Computed values

Calculations on BaCaTi2O6 in Fm-3m (keeping the BaSrTi2O6 lattice) with DFT (PBEsol) yield a bulk modulus B_0 of 172 GPa.

Calculations on LaLuAl2O6 in P-3m1 with DFT (PBE) yield a bulk modulus B_0 of 160 GPa.

With PBEsol+SOC, we obtain for PbFCl-type lanthanum oxyiodide in P4/nmm (remark: doubtful: it relaxed to a cell whose proportions differ from the given one's by over 8%) a bulk modulus B_0 of 23 GPa.

With DFT (PBEsol), we obtain for SrMg2Bi2 in P-3m1 (on the lattice of CaMg2Bi2) a bulk modulus B_0 of 47 GPa.

With PET-OMAD-S (machine-learned potential), we obtain for SnO2 (tin dioxide) in P42/mnm (keeping the PbO2 lattice) a bulk modulus B_0 of 69 GPa. Experimentally, unstrained SnO2 (cassiterite (rutile structure), P42/mnm) has a bulk modulus of 212.3 GPa (298 K, adiabatic).

With PBE+D3(BJ), we obtain for Sc2Te2ClI in P3m1 a bulk modulus B_0 of 25 GPa.

Calculations on double perovskite cesium sodium indium chloride with DFT (PBEsol) yield a bulk modulus B_0 of 22 GPa.

Calculations on wurtzite AlSb in P63mc with PET-MAD-S 1.6+D3(BJ) (machine-learned potential) yield a bulk modulus B_0 of 53 GPa. When AlSb (4-coordinated, F-43m) is measured, the bulk modulus is 57.3 GPa.

Calculations on Pb4S2SeTe in Cmmm with PET-OMat-S (machine-learned potential) yield a bulk modulus B_0 of 47 GPa.

With DFT-LDA, we obtain for In2SeS in P-6m2 a bulk modulus B_0 of 32 GPa.

Calculations on TiCr3N4 in Pm-3m with r2SCAN meta-GGA (remark: not the ground state) yield a bulk modulus B_0 of 275 GPa.

With DFT (PBE), we obtain for ordered CdSe0.5Te0.5 in P-4m2 a bulk modulus B_0 of 40 GPa.

With PBE+U, we obtain for zinc-blende mercury selenide in F-43m (keeping the CdSe lattice) a bulk modulus B_0 of 50 GPa. Experiment gives unstrained HgSe (F-43m) a bulk modulus of 50 GPa.

Calculations on SbInSe2Te in R3m with PET-OMAD-S+D3(BJ) (machine-learned potential) yield a bulk modulus B_0 of 51 GPa.

Calculations on MgCu2N2 in P-3m1 with DFT (PBE) yield a bulk modulus B_0 of 120 GPa.

With PET-OMat-S+D3(BJ) (machine-learned potential), we obtain for ordered Sb2Se0.5Te2.5 in P1 a bulk modulus B_0 of 33 GPa.

With SevenNet-l3i5+D3(BJ) (machine-learned potential), we obtain for PbGeO4 in Cmmm a bulk modulus B_0 of 155 GPa.

With PET-OMat-S (machine-learned potential), we obtain for Ti2ZrWSi4 in Pm a bulk modulus B_0 of 160 GPa.

Calculations on HgSiNP in P3m1 with optB88-vdW yield a bulk modulus B_0 of 87 GPa.

Calculations on FePtPd6 in Cmcm with PET-OMat-S (machine-learned potential) yield a bulk modulus B_0 of 131 GPa.

With DFT-LDA, we obtain for CSi3 in P3m1 a bulk modulus B_0 of 117 GPa.

With MACE-MPA-0 (machine-learned potential), we obtain for Cu2InAlO4 in P-3m1 a bulk modulus B_0 of 130 GPa.

Calculations on HfZrMoN3 in P3m1 with PET-OMat-S (machine-learned potential) yield a bulk modulus B_0 of 247 GPa.

With PET-OMat-S (machine-learned potential), we obtain for YScN2 in C2/m a bulk modulus B_0 of 168 GPa.

Calculations on ordered PbGe0.5Si2.5 in Cm with DFT-LDA yield a bulk modulus B_0 of 71 GPa.

Calculations on SnCoPF in P4/mmm with DFT (PBE) yield a bulk modulus B_0 of 60 GPa.

Calculations on Sn3Si7 in R3m with DFT (PBEsol) yield a bulk modulus B_0 of 70 GPa.

With PET-MAD-S 1.6 (machine-learned potential), we obtain for Au2Pb in Fd-3m a bulk modulus B_0 of 88 GPa.

Calculations on Sr2InPO6 in Fm-3m with SevenNet-0 (machine-learned potential) yield a bulk modulus B_0 of 156 GPa.

With DFT (PBEsol), we obtain for ZnGeN2 (zinc germanium nitride) in R3m (keeping the ZnSiN2 lattice) a bulk modulus B_0 of 249 GPa.

With PET-MAD-S 1.6 (machine-learned potential), we obtain for MgSnPAs in R3m a bulk modulus B_0 of 52 GPa.

Calculations on Na6SiSe in P-6m2 with MACE-MPA-0 (machine-learned potential) yield a bulk modulus B_0 of 17 GPa.